Within hybrid DFT (HSE06), Mg$_{4}$S$_{5}$Cl$_{6}$ (P-1) is found to have a calculated E$_{g}$^dir of 3.81 eV.
Within hybrid DFT (HSE06), SrCu2SiSe4 (P3121) is found to have a calculated E$_{g}$^dir of 2.48 eV.
Sr$_{3}$Ga$_{3}$Ge$_{2}$TaO$_{14}$ (P321) was studied in hybrid DFT (HSE06), where its calculated E$_{g}$^dir equals 5.41 eV and its calculated fundamental gap including spin–orbit effects equals 5.33 eV.
Li$_{2}$Zr$_{7}$N$_{10}$ (C2/m) was studied in DFT (r2SCAN), where its calculated E$_{g}$^dir equals 1.59 eV.
copper(II) bisulfate (Cu(HSO$_{4}$)$_{2}$) (P2$_{1}$/c) was studied in r²SCAN+U+rVV10, where its calculated E$_{g}$^dir equals 2.24 eV.
Within hybrid DFT (HSE06), perovskite potassium tantalum oxide is found to have a calculated E$_{g}$^dir of 4.24 eV, a calculated density of 7.03 g/cm3 and an E$_{compound}$ − E$_{competing}$ phases of -65 meV/atom. As measured, it has a smallest direct gap of 4.15 eV (295 K, spectroscopic ellipsometry) and a density of 7.012 g/cm³ (cubic perovskite).
Within HSEsol, NH$_{4}$Cu$_{2}$Mg$_{2}$Br$_{7}$ (Pc) is found to have a calculated E$_{g}$^dir of 3.53 eV, a calculated density of 3.54 g/cm3 and an E$_{compound}$ − E$_{competing}$ phases of 40 meV/atom.
Cu$_{2}$CdSi$_{3}$Se$_{8}$ (C2) was studied in hybrid DFT (HSE06), where its calculated E$_{g}$^dir equals 1.84 eV and its calculated fundamental gap including spin–orbit effects equals 1.78 eV.
Within hybrid DFT (HSE06), Hg2Ta2O7 (Imma) is found to have a calculated E$_{g}$^dir of 2.01 eV and a calculated fundamental gap including spin–orbit effects of 1.98 eV. As measured, Hg2Ta2O7 (Fd-3m) has a band gap of 1.8 eV.
Within hybrid DFT (HSE06), Si$_{2}$O(PO$_{4}$)$_{2}$ (P1) is found to have a calculated E$_{g}$^dir of 7.76 eV.
La$_{2}$GaN$_{3}$ (C2/c) was studied in hybrid DFT (HSE06), where its calculated E$_{g}$^dir equals 2.78 eV and its calculated fundamental gap including spin–orbit effects equals 2.62 eV.
Within hybrid DFT (HSE06), Bi$_{12}$AuTa$_{3}$O$_{28}$ (P1) is found to have a calculated E$_{g}$^dir of 2.00 eV, a calculated fundamental gap including spin–orbit effects of 1.95 eV, a calculated density of 8.99 g/cm3 and an E$_{compound}$ − E$_{competing}$ phases of 43 meV/atom.
Within hybrid DFT (HSE06), RbMo2O4 (C2/c) is found to have a calculated E$_{g}$^dir of 0.97 eV.
Within hybrid DFT (HSE06), Ba4O(O2)3 (P4mm) is found to have a calculated E$_{g}$^dir of 3.68 eV, a calculated density of 5.59 g/cm3 and an E$_{compound}$ − E$_{competing}$ phases of -1 meV/atom.
NaAg$_{3}$HfTe$_{4}$ (P-43m) was studied in hybrid DFT (HSE06), where its calculated E$_{g}$^dir equals 2.97 eV.
TiCl2 (P63/mmc) was studied in HSE06+D3, where its calculated E$_{g}$^dir equals 1.52 eV, its calculated density equals 3.34 g/cm3 and its E$_{compound}$ − E$_{competing}$ phases equals 82 meV/atom. When TiCl2 (CdI2 type, high-temperature modification, P-3m1) is measured, the density is 3.15 g/cm³ (powder, X-ray density).